## Sc2SnTe4 (space group C2/m), temperature: 300, mass of: Sn, mass: 72.6
Boltzmann equation in r2SCAN+rVV10, with Sn's mass set to 72.6 results
remark: without scattering by electrons
lattice thermal conductivity along b at 300 K by the Boltzmann equation in r2SCAN, with one element's mass changed: 2.08 W/(m K)
lattice thermal conductivity along c at 300 K by the Boltzmann equation in r2SCAN, with one element's mass changed: 1.49 W/(m K)

## Au4Pt5 (space group I4/mmm, no. 139), (3 0 1) surface
r²SCAN results
surface energy: 1.30 J/m²

## TaIr5 (space group P4/mmm)
r2SCAN+rVV10 results
density: 21.78 g/cm³
energy above competing phases: 49 meV/atom
cohesive energy: 8.17 eV/atom
states at Fermi level: 0.71 per eV per atom

## CuLuO2 (space group R-3m, no. 166)
r²SCAN results
lattice thermal conductivity in its best direction at 300 K by the Boltzmann equation in r2SCAN: 21.86 W/(m K)

## ZrSc7N8 (space group Fm-3m, no. 225)
r²SCAN results
net magnetic moment: 0.00 μB per atom

## laurionite-type BaOHI
r²SCAN results
density-of-states mass of the electrons: 0.37 mₑ
density-of-states mass of the holes: 4.34 mₑ
electrons' least distance to the next band, among the states near their edge: 0.07 eV
electron mass in the lightest direction: 0.31 mₑ
electron mass in the heaviest direction: 0.43 mₑ
distance from the electrons' edge to the other spin's: 0.00 eV

## Bi2TeS2 (space group R-3m, no. 166)
r2SCAN+rVV10 results
shear modulus: 19 GPa
Young's modulus: 48 GPa

## AlB2-type MgB2 (space group P6/mmm, no. 191)
r2SCAN+rVV10 results
density: 2.67 g/cm³
energy above competing phases: -34 meV/atom
cohesive energy: 4.99 eV/atom
states at Fermi level: 0.22 per eV per atom
experimental value: density 2.57 g/cm³ (hexagonal, 298 K), cohesive energy 323.3 kcal/mol (derived from the formation enthalpy)

## MoCaO4 (space group C2/m, no. 12)
HSE results
electronic permittivity: 2.80
lowest optical vibration at Γ: 24 cm⁻¹
highest vibration at Γ, with the longitudinal shift: 1023 cm⁻¹

## VHfF6 (space group Fm-3m, no. 225)
r²SCAN results
net magnetic moment: 0.00 μB per atom

## CdCu2SiSe4 (space group I-42m, no. 121), temperature: 300, bands: hse06, carriers: holes, doping: 19
strained cells' stresses (r2SCAN) results
longitudinal modulus, as AMSET was given it: 102 GPa

## BaGeTeO6 (space group P312, no. 149), temperature: 300
Boltzmann equation in the hybrid HSE06 results
mean lattice thermal conductivity at 300 K by the Boltzmann equation in HSE06: 8.03 W/(m K)
lattice thermal conductivity in its worst direction at 300 K by the Boltzmann equation in HSE06: 4.26 W/(m K)
ratio of the best direction's lattice thermal conductivity to the worst's at 300 K by the Boltzmann equation in HSE06: 2.33
mean width of the phonons, as a share of their frequency, at 300 K by the Boltzmann equation in HSE06: 1.10 %
share of the lattice thermal conductivity that is tunnelling between modes at 300 K by the Boltzmann equation in HSE06: 2.21 %

## Sr2MnTeO6 (space group P21/c)
r²SCAN results
formation energy: -2.35 eV per atom

## B2 GaIr
r²SCAN results
formation energy: -0.43 eV per atom
experimental value: formation enthalpy -86.6 kJ/mol (give or take 0.019, by direct synthesis calorimetry)

## SnGd2I2 (space group P-3m1, no. 164)
r2SCAN+rVV10 results
remark: without scattering by spins
lattice thermal conductivity along a at 300 K by the Boltzmann equation in r2SCAN: 5.01 W/(m K)
lattice thermal conductivity along b at 300 K by the Boltzmann equation in r2SCAN: 5.01 W/(m K)
lattice thermal conductivity along c at 300 K by the Boltzmann equation in r2SCAN: 0.70 W/(m K)
mean lattice thermal conductivity with one isotope of each element at 300 K by the Boltzmann equation in r2SCAN: 3.61 W/(m K)
lattice thermal conductivity in r2SCAN with dispersion forces at 300 K in the best direction: 5.0 W/(m K)

## InZn3CuS5 (space group P1, no. 1)
r2SCAN+rVV10 with independent particles and HSE06's gap, where absorption reaches 1 per μm results
photon energy at which absorption reaches 1 per μm: 2.30 eV